Simulation summary

- bismuth oxytelluride [I4/mmm], (101)-oriented surface, 7.6 Å slab: DFT-PBE surface energy 0.44 J/m^2
- β-germanium(IV) nitride, (0001)-oriented surface, 7.7 Å slab: DFT (LDA) E_vac − E_CBM 5.37 eV
- MoW₂Si₆ [C222], (001)-oriented surface, 13.2 Å slab: DFT-PBE (remark: doubtful: it includes the strain energy of another functional's geometry) surface energy 1.98 J/m^2
- Ga₂In₂SSe₃ [Cm], ultrathin sheet, 2-layer stack: DFT (LDA) computed band gap 1.15 eV
- Mg₃CaO₈ [R3̄], point defect Sr_{Mg}, on 1 of 12 sublattice sites: PBE0@PBE computed largest spacing between adjacent energy levels near the Fermi level 6.591 eV, computed highest occupied to lowest unoccupied eigenvalue gap 6.591 eV
- VTa₂C₃ [Immm]: PET-MAD-S 1.6 (machine-learned potential) formation energy from the elements -0.68 eV per atom
- NbTa₂Si₆ [C222], (001)-oriented surface, 6.6 Å slab: RPBE D(E) averaged from about 0.2 eV below to about 0.2 eV above EF 0.820 states/eV per atom
- MoWS₂Se₂ [Pm]: r²SCAN+rVV10 computed band gap 0.98 eV [experiment: MoWS2Se2 (alloy, P63/mmc): optical gap 1.74 eV (nanostructure, UV-Vis absorbance)]
- Ga₅AsSb₄ [I4̄m2]: PET-MAD-S 1.6 (machine-learned potential) Voigt–Reuss–Hill shear modulus 32.26 GPa, polycrystalline Young's modulus (Hill) 80.16 GPa, C11 100.2 GPa, C12 18.11 GPa, C13 37.03 GPa, C33 81.61 GPa
- double perovskite barium zinc tungstate: DFT-HSE06 computed largest spacing between adjacent energy levels near the Fermi level 4.457 eV, computed highest occupied to lowest unoccupied eigenvalue gap 4.457 eV
- α-vanadia, ultrathin sheet, number of layers: 1: PBE+D3(BJ) formation energy from the elements -2.17 eV per atom
- tetragonal γ-lithium metaaluminate, (001)-oriented surface, 11.0 Å slab: PBE0@PBE computed Eg^dir 6.319 eV
- Cd₄S₂SeTe [Pm], neutral point defect Te_{Cd} (next to 1 S, 1 Se and 2 Te), 32-atom simulation cell: DFT-r2SCAN average outward relaxation of the first-neighbor shell around the defect 0.079 Å, greatest distance moved by any host atom 0.511 Å
- HgCdS₂ [Pca2₁], (100)-oriented surface, 7.2 Å slab: DFT-PBEsol surface energy 0.27 J/m^2
- InSc₂YN₄ [I4/mmm], (100)-oriented surface, 11.6 Å slab: RPBE ionization potential 3.35 eV
- zirconium mononitride, (101̄0)-oriented film, t ≈ 8 Å, outermost N atoms replaced with C: DFT-PBEsol average nearest-neighbour interatomic distance 2.252 Å, distance between the outermost atomic planes 6.939 Å, distance from a substituted site to the nearest host atom in the film 2.202 Å
- KLaHf2O6 [I-42m], neutral La-on-Hf antisite, 40-atom cell, from the pure elements: SevenNet-0 (machine-learned potential) defect formation enthalpy ΔHf 3.89 eV
- MoSSe [Cm], ultrathin sheet, 2-layer stack: r²SCAN+D3(BJ) average nearest-neighbour interatomic distance 2.441 Å, distance between the outermost atomic planes 9.759 Å, average interlayer spacing 6.376 Å
- Sb4Se3Te3 [Pm], sheet, 2 layers: DFT-PBE (remark: doubtful) E_vac − E_CBM 4.57 eV
- Ti₄HfC₂N₃ [Cm], neutral point defect V_{Ti} (site 1 of 4), 30-atom supercell, referenced to the pure elements: PET-OMat-S (machine-learned potential) defect formation enthalpy ΔHf 4.57 eV
- L12 Pt₃Pd: DFT-PBE bulk modulus 230 GPa
- GaIn₅Te₆, ultrathin sheet: DFT-PBEsol ionization potential 5.42 eV
- rock-salt HfC [Fm-3m], (001) surface, 11.5 Å film: SCAN D(E) averaged from about 0.2 eV below to about 0.2 eV above EF 0.128 states/eV per atom
- YInGaAlN4 [Cm]: GW (G₀W₀@PBE) computed band gap 2.07 eV
- CdO, (110) film, about 9 Å thick, with Cu for the outermost Cd: DFT-r2SCAN max. atomic spin moment ms 0.582 μB
- In₃P₂As [Imm2], (100)-oriented surface, 4.2 Å slab: revPBE (remark: doubtful: it includes the strain energy of another functional's geometry) surface energy 0.35 J/m^2
- CuAl₂ [P3̄m1], point defect Sn_{Al}, on 1 of 18 sublattice sites: optB88-vdW (remark: doubtful: it includes the strain energy of another functional's geometry) substitution energy 1.18 eV
- PtCoGeSi [Pmc2₁], (010)-oriented surface, 12.1 Å slab: r²SCAN+rVV10 (remark: doubtful: it includes the strain energy of another functional's geometry) surface energy 2.18 J/m^2
- TiSnBa₂O₆ [Fm3̄m], point defect Hf_{Sn}, on 1 of 4 sublattice sites: DFT-r2SCAN unit-cell edge length a 8.138 Å, mean distance between the dopant and its 6 nearest neighbours 2.082 Å, relative variation of the volume per atom 0.220 %
- Si₂GeSn [P3m1]: HSEsol computed Eg^dir 0.326 eV
- RuCuAl4 [I422]: DFT-r2SCAN unit-cell edge length a 5.937 Å, lattice constant c 5.151 Å
- AlInAsSb [R3m], neutral point defect V_{In}, 28-atom supercell, referenced to the pure elements: PET-MAD-S 1.6 (machine-learned potential) defect formation enthalpy ΔHf 1.75 eV